## Lu [P63/mmc], +1% uniaxial strain along [0001]
PBE results
DOS near EF (about ±0.2 eV): 1.742 states/eV per atom
mean Fermi speed: 2.962 10⁵ m/s
E(ε) − E(0): 0.904 meV atom⁻¹
uniaxial stress (tension positive): 0.824 GPa

## rock-salt SrTe [#225], under an applied pressure of 2 GPa
HSE06@PBE results
calculated band-gap energy: 2.25 eV
lab value: SrTe (Fm-3m) at ambient pressure: smallest direct gap = 3.6 eV (optical spectroscopy)

## cubic Sn3Ge5 [#215]
GFN1-xTB (tight binding) results
mean atomic volume: 27.1 Å^3/atom

## cubic PdSb2 [#205]
LDA (VWN) results
DOS near EF (about ±0.4 eV): 0.341 states/eV per atom

## RhCuAl2 [P4/mmm]
PBE results
lowest Γ-point phonon frequency excluding acoustic modes (imaginary reported as negative): 124.9 cm⁻¹

## D019 Ni3Zr [#194]
PBEsol results
formation energy: -0.49 eV per atom

## WRhCo2 [P4/mmm]
MACE-MPA-0 (machine-learned potential) results
mean atomic volume: 12.7 Å^3/atom

## NiAs-type NiSb
PBEsol results
mean atomic volume: 16.8 Å^3/atom
lab value: volume = 17.22 Å³/atom (diffraction)

## hexagonal diamond Si
WC results
remark: doubtful: it includes the strain energy of another functional's geometry
relative energy (diamond lattice taken as zero): 10.15 meV atom⁻¹

## Ca3SiN [Pm-3m], on the lattice of Ca3GeN
PBEsol results
remark: doubtful
λep: 0.402

## tetragonal Au2Sc [#139]
PBEsol results
DOS near EF (about ±0.2 eV): 0.349 states/eV per atom
mean Fermi speed: 5.810 10⁵ m/s
arithmetic mean of the Voigt and Reuss shear moduli: 53.32 GPa
E_VRH: 141.9 GPa
second-order elastic constant C11: 166.7 GPa
second-order elastic constant C12: 132.0 GPa

## trigonal Al3Cu2 [#164], -1% isotropic strain within the (0001) plane
PBEsol results
ρ0λ along c: 14.62 10⁻¹⁶ Ω m²
E(ε) − E(0): 2.517 meV atom⁻¹
average in-plane stress (tensile positive): -2.836 GPa

## tetragonal TaAs [#109]
PBEsol results
bulk modulus B: 191 GPa

## zinc-blende ZnO, -1% isotropic strain within the (001) plane
WC results
mean atomic volume: 11.7 Å^3/atom
lab value: unstrained ZnO (P63mc): volume = 11.90 Å³/atom (293 K, diffraction)

## rock-salt MgO, sheared by +1.5% between the [001] and [110] axes
rigid-ion Morse (force field) results
E(ε) − E(0): 0.703 meV atom⁻¹
stress in shear: 1.577 GPa

## AlTi2C MAX phase [#194]
r2SCAN results
mean atomic volume: 13.9 Å^3/atom

## orthorhombic ZnCaSrN2 [#63]
PBEsol results
average nearest-neighbor distance around Sr (CN = 5): 2.610 Å

## rhombohedral BiRbS2 [#166]
r2SCAN results
average electron effective mass: 0.26 m_0

## tetragonal NaCsI2 [#123]
PBEsol results
arithmetic mean of the Voigt and Reuss shear moduli: 5.30 GPa
E_VRH: 13.86 GPa
max. Γ phonon freq. (computed cell): 99.68 cm⁻¹
isotropic Poisson ratio (VRH): 0.308
longitudinal wave velocity of the polycrystalline aggregate: 2.300 km s⁻¹
polycrystalline transverse sound velocity: 1.211 km s⁻¹

## gamma''-FeN
LDA results
DOS near EF (about ±0.2 eV): 0.630 states/eV per atom
mean Fermi speed: 3.779 10⁵ m/s

## ScYN2 [R3m]
revPBE results
remark: doubtful
orientationally averaged effective hole mass (harmonic average): 1.651 m_0

## CdInAlO4 [R3m]
PET-OMat-S (machine-learned potential) results
second-order elastic constant C44: 34.49 GPa
isotropic Poisson ratio (VRH): 0.364
longitudinal wave velocity of the polycrystalline aggregate: 5.841 km s⁻¹
polycrystalline transverse sound velocity: 2.700 km s⁻¹
θD^el: 388.1 K

## trigonal AlInScN3 [#156], in the ScInGaN3 lattice
PBEsol results
average nearest-neighbor distance: 2.193 Å
mean distance between the aluminum site and the 6 closest atoms: 2.144 Å

## cubic In3La [#221], +4.5% uniaxial strain parallel to [110]
PBE+D3(BJ) results
remark: doubtful
mean Fermi speed: 5.713 10⁵ m/s
E(ε) − E(0): 12.53 meV atom⁻¹